DFT results

orthorhombic cesium tantalum tungsten oxide (CsTaWO6) in Ima2, no. 46
functional: HSE
computed band gap: 4.5 eV
lab value: CsTaWO6 (alloy, Fd-3m): band gap 3.5 eV (diffuse reflectance)

monoclinic Ti8CN2 in C2/m, no. 12
functional: r²SCAN
D_calc: 4.68 g/cm3
decomposition energy (negative if stable): 86 meV/atom
E_coh per atom: 5.89 eV/atom
D(EF): 0.40 per eV per atom

Lu15InV16O64 in I-4m2
functional: r²SCAN
cell volume per atom: 13 A^3/atom

tetragonal magnesium carbide (MgC2) in P42/mnm, no. 136
functional: r²SCAN+rVV10
shear modulus G: 29 GPa
Young's modulus: 79 GPa

monoclinic Sc4Te4Se in C2/m, no. 12
functional: r²SCAN
magnetic moment: 0.0 Bohr magnetons per atom

monoclinic zirconium titanium carbide (Zr2TiC2) in C2/m, no. 12, Te_i center
functional: r²SCAN
binding energy Eb of one inserted Te atom: -2.70 eV
change in cell volume induced by one extra tellurium atom: 26.8 Å^3
change in total magnetic moment of the cell on adding one Te atom: 0.00 μB

monoclinic calcium samarium molybdenum oxide (CaSm2Mo4O16) in C2/c, no. 15
functional: HSE
cell volume per atom: 14 A^3/atom

monoclinic lithium strontium germanide (LiSr2Ge2) in C2/m, no. 12, (2 0 -1) surface plane
functional: r²SCAN
remark: on (20−1), N next to Sr, H to Ge and Sr
energy barrier for NH3 dissociation from the molecularly adsorbed state (r²SCAN): 0.70 eV
transition-state energy ETS for dissociative adsorption of NH3 (r²SCAN): -0.054 eV

Ti2Rh5Al in Pbam
functional: r²SCAN
minimum plasma frequency over all directions: 2.06 eV
maximum directional plasma frequency ωp,max: 3.35 eV
ħω_p,a: 3.35 eV
ħω_p,b: 2.06 eV
c-axis plasma frequency: 3.28 eV
root-mean-square Fermi speed ⟨v_F²⟩^(1/2): 2.92 10⁵ m/s

hexagonal scandium copper sulfide (Sc4CuS2) in P63/mmc, no. 194
functional: r²SCAN
remark: the magnetic order is undecided
maximum local magnetic moment: 0.26 μB
volume magnetization μ0M: 0.00 T
magnitude of the spin polarisation of the Fermi-level density of states: 0.00 %
magnetic energy difference ΔE = E_other − EFM (lowest-energy other order): -2 meV per magnetic atom

trigonal Fe-Co-Ga compound Fe2Co3Ga in P-3m1, no. 164, (10-14) surface plane
functional: RPBE
surface energy per unit area: 1.9 J/m^2

ScZr4N5 in I4/m
functional: r²SCAN, harmonic
lowest optical phonon frequency ω_opt(Γ) in r2SCAN (< 0 if imaginary): 175 cm⁻¹
highest Γ-point phonon frequency without LO-TO splitting (r2SCAN): 508 cm⁻¹
lowest r2SCAN phonon frequency at zone-boundary points q = G/2 (negative if imaginary): 131 cm⁻¹
r2SCAN imaginary soft-mode frequency (most negative value, 0 if none): 0 cm⁻¹
highest frequency in the r²SCAN phonon dispersion: 523 cm⁻¹
mean vibrational frequency from the r²SCAN functional: 341 cm⁻¹

orthorhombic manganese cobalt boride (MnCoB) in Fmmm, no. 69, (1 0 0) surface plane
functional: r²SCAN
vacuum work function: 5.0 eV

tetragonal hafnium silicide (Hf2Si) in I4/mcm, no. 140, (1 0 1) surface plane, slab: large
functional: RPBE
DFT (RPBE) adsorption energy for H*: -0.90 eV

monoclinic hafnium molybdenum oxide (HfMoO4) in P21/c, no. 14, (1 1 -1) surface plane
functional: r²SCAN+rVV10
vacuum work function: 4.3 eV

rhombohedral Hf-Mn-Fe compound Hf3MnFe8 in R3m, no. 160, (01-12) surface plane
functional: r²SCAN
surface energy per unit area: 2.5 J/m^2

Cu3Au-type SnPd3, (1 1 1) surface plane
functional: the study of adsorption in HSE06+D4 (starting from r²SCAN's structures)
HSE06-D4 Ead of H: -0.81 eV
CO adsorption energy (HSE06+D4): -1.93 eV
E_ads(H) − E_ads(CO) (HSE06+D4): 1.11 eV

trigonal PbSb4Te7 in P-3m1, no. 164
functional: HSE
computed direct gap Eg^dir: 0.33 eV
computed band gap with SOC: 0.16 eV

rhombohedral Sb2SiTe4 in R-3m, no. 166
functional: r²SCAN
formation energy: 0.0 eV/atom

trigonal barium niobium oxide (Ba5Nb4O15) in P-3m1, no. 164, (0001) surface plane
functional: HSE06, as a correction to r²SCAN+rVV10
HSE06 E_vac − E_VBM at the most stable surface: 5.94 eV
electron affinity χ calculated with HSE06: 1.82 eV

tetragonal rubidium magnesium chloride (Rb2MgCl4) in I4/mmm, no. 139
functional: r²SCAN+rVV10
magnetic moment: 0.0 Bohr magnetons per atom

orthorhombic calcium bismuth oxide (Ca3Bi2O) in Cmcm, no. 63
functional: r²SCAN
D_calc: 5.73 g/cm3
decomposition energy (negative if stable): 33 meV/atom
E_coh per atom: 3.95 eV/atom
D(EF): 0.13 per eV per atom

CaIrO3-type MgSiO3
functional: HSE
computed direct gap Eg^dir: 7.13 eV
lab value: MgSiO3 (enstatite, Pbca): band gap 8.8 eV (300 K, normal-incidence specular reflectance)

hexagonal La-Pd-Pb compound LaPdPb in P-62m, no. 189
functional: r²SCAN
magnetic moment: 0.0 Bohr magnetons per atom

rhombohedral Sb2TeSe2 in R-3m, no. 166
functional: HSE
computed direct gap Eg^dir: 0.82 eV
computed band gap with SOC: 0.57 eV

orthoferrite FeSmO3 in Pnma, no. 62
functional: r²SCAN+U
remark: 4f moments left out
magnetic moment: 0.0 Bohr magnetons per atom
lab value: saturation moment per atom 0.0082 μB (orthoferrite, in a saturating field, weak ferromagnetic moment of canted antiferromagnet)

orthorhombic Sr-Ag-Ga compound SrAg2Ga in Pnma, no. 62
functional: r²SCAN
cell volume per atom: 23 A^3/atom

B1 LaS
functional: r²SCAN+rVV10
surface energy of the most stable facet and termination: 0.80 J/m^2
work function ϕ of the energetically favoured termination of the easiest-to-form crystal face: 2.13 eV

Lu7Pd2Te2 in Imm2
functional: r²SCAN
cell volume per atom: 25 A^3/atom
lab value: volume 25.34 Å³/atom (diffraction)

orthorhombic MgGe2O5 in Cmcm, no. 63
functional: r²SCAN
D_calc: 4.90 g/cm3
E_coh per atom: 5.02 eV/atom

triclinic nickel ruthenium oxide (NiRu11O48) in P1, no. 1
functional: r²SCAN+rVV10
remark: the magnetic order is undecided
maximum local magnetic moment: 0.89 μB
volume magnetization μ0M: 0.03 T
magnetic energy difference ΔE = E_other − EFM (lowest-energy other order): 0.0 meV per magnetic atom

orthorhombic ordered Cd0.2Zn0.8Se0.8S0.2 in Imm2, no. 44
functional: DD-RSH-CAM with spin-orbit coupling
offset of the lowest direct gap above the band gap calculated with DD-RSH-CAM: 0.00 eV